Calculated properties

PET-OMAD-S (machine-learned potential) gives B1 InN a volume per atom of 13 A^3/atom. Experimentally, InN (P63mc) has a volume of 15.39 Å³/atom (diffraction). PET-OMat-S (machine-learned potential) gives orthorhombic AgCu5Sb2 [#38] (-2% biaxial strain in the (001) plane) a volume per atom of 16 A^3/atom. DFT-LDA gives wurtzite InP a compression modulus of 72 GPa. Experiment gives InP (F-43m) a bulk modulus of 71 GPa (from measured elastic constants). GGA-PBE predicts that ZnCr2O2Se2 [Cm] (no spin) has a theoretical band gap of 0.0 eV.